At the HSE06 level, the (10-10) surface of Sc3Pd2Zn3 in P-62m (11.9 Å film) shows a vacuum work function of 3.41 eV.
According to LDA, CsCl-type RhIn has a DOS near EF (about ±0.4 eV) of 0.517 states/eV per atom.
According to HSE06, a Zn atom occupying a Ca lattice site (ZnCa) in CaCrF₆ in #148 (1 out of 4) (remark: doubtful) has a calculated largest energy gap near the Fermi level of 3.094 eV.
According to MEAM (force field), PtCu₃(111) in #221 (thickness t = 6.4 Å) has a specific surface energy of 1.39 J/m^2.
At the TM level, a Lu atom occupying a Hf lattice site (LuHf) (4-fold site) in Hf₃Si₂ in #127 (1 out of 24) shows a DOS near EF (about ±0.4 eV) of 0.672 states/eV per atom.
At the PBEsol+DMFT level, CoPd₂(001) in #71 (thickness t = 16.2 Å) shows a long-time d-shell moment in the paramagnet (maximum over sites) of 1.906 Bohr magnetons and a largest instantaneous d-shell magnetic moment of 2.014 Bohr magnetons.
At the mBEEF level, Rh2O3(II)-type Fe₂O₃ in #60 shows a calculated largest energy gap near the Fermi level of 0.362 eV and a calculated occupied-unoccupied gap of 0.362 eV. In the lab, Fe2O3 (hematite (alpha), R-3c) shows a band gap of 2.03 eV (powder, UV-vis diffuse reflectance).
At the PBEsol level, a Ni atom occupying a Cr lattice site (NiCr) in CrRh₃ in #221 (1 out of 8) (remark: doubtful) shows a DOS near EF (about ±0.4 eV) of 1.072 states/eV per atom, a spin polarisation in the vicinity of the Fermi level of 23.72 %, a total spin magnetic moment of the cell of 6.724 Bohr magnetons and a highest spin magnetic moment among all atomic sites of 1.836 Bohr magnetons.
According to HISS, a neutral Se-on-Te antisite (site 3 of 3) in Sr6SeTe5 in C2/m (36-atom cell) has a calculated largest energy gap near the Fermi level of 2.871 eV and a calculated occupied-unoccupied gap of 2.871 eV.
According to HSE06, a Cl atom occupying an O lattice site (Cl(O)) (site 1 of 2) in paramontroseite VO₂ in #62 (1 out of 16) has a DOS near EF (about ±0.4 eV) of 0.023 states/eV per atom, a spin polarisation in the vicinity of the Fermi level of 99.86 %, a total spin magnetic moment of the cell of 9 Bohr magnetons and a highest spin magnetic moment among all atomic sites of 1.515 Bohr magnetons.
At the MACE-MPA-0 (machine-learned potential) level, CsIBr₂ in #166 shows a lowest zone-center optical phonon frequency (negative if imaginary) of 47.14 cm⁻¹.
At the PBEsol level, CuGe₂As₃ in #9 shows a shear modulus (VRH average) of 35.26 GPa, a VRH Young's modulus of 90.89 GPa, a polycrystalline Poisson's ratio ν (Hill average) of 0.289, a longitudinal sound velocity vl (polycrystalline) of 4.649 km s⁻¹, a S-wave velocity of the polycrystalline material of 2.532 km s⁻¹ and a Debye temperature ΘD from the average sound velocity of 300.9 K.
At the r2SCAN+D3(BJ) level, an atomically thin sheet of Ti₂CF₂ in #164 (3-layer stack) shows a cleavage energy of 0.55 J/m^2.
At the HSE06 level, a neutral Au-on-Ga antisite in Au6Cu3Ga2 in P-1 (33-atom cell, from the pure elements) (remark: doubtful: it includes the strain energy of another functional's geometry) shows a formation enthalpy of 0.57 eV.
At the r²SCAN level, LiYS₂(100) in #141 (thickness t = 10.8 Å) shows a specific surface energy of 0.52 J/m^2.
According to r²SCAN, the (11-20) surface of Ge5S2Se2Te in R3m (3.9 Å film) has an ionization potential of 5.11 eV.